Simulation summary

Ag₂CdGeSe₄(1 0 1) surface (I-4) / r2SCAN+rVV10 / specific surface energy: 0.42 J m-2
ThCo3 (R-3m) / r2SCAN meta-GGA / E_form: -0.04 eV atom⁻¹
Na₂Se₄SiZn (P4/nbm) / r2SCAN+rVV10 / mean atomic volume: 22.2 Å^3/atom
AlCu₆Ga₂ (P-62m) / DFT (PBEsol) / mass density: 8.14 g/cm^3 / density of states at the Fermi level: 0.25 per eV per atom
GaKTe₂ (I4/mcm), temperature: 300 / r2SCAN meta-GGA / c-axis κ_lat at 300 K from first-principles Boltzmann transport (r²SCAN): 3.47 W/m·K
CMgN₃ScTi₂ (R3m) / r2SCAN meta-GGA / compression modulus: 219 GPa
Cd2(OH)2ClF (Pmc21) / r2SCAN+rVV10, averaged at 300 K / average hole effective mass: 2.05 mₑ
ErB3C3 (P-62m) / r2SCANh (remark: 4f moments left out) / magnetic moment: 0.00 μB per atom
CdNa₃O₅Sb (P-1) / r2SCAN meta-GGA / mean atomic volume: 12.3 Å^3/atom
B₂O₆PbSn (R-3) / diffusion Monte Carlo on cohesion (with LDA's fixed nodes) / cohesive energy E_coh from diffusion quantum Monte Carlo: 5.78 eV atom⁻¹
Ca₂CuO₃ (dicalcium cuprate) (Immm) / HSE06 hybrid DFT / calculated electronic band gap: 3.35 eV; vs experimental value: band gap = 1.7 eV (electron spectroscopy)
BeGeTi (P6₃/mmc) / r2SCAN meta-GGA / mass density: 5.40 g/cm^3 / E_hull (compound itself excluded from the hull): 26 meV/atom / cohesive energy of the solid: 4.58 eV atom⁻¹ / density of states at the Fermi level: 0.22 per eV per atom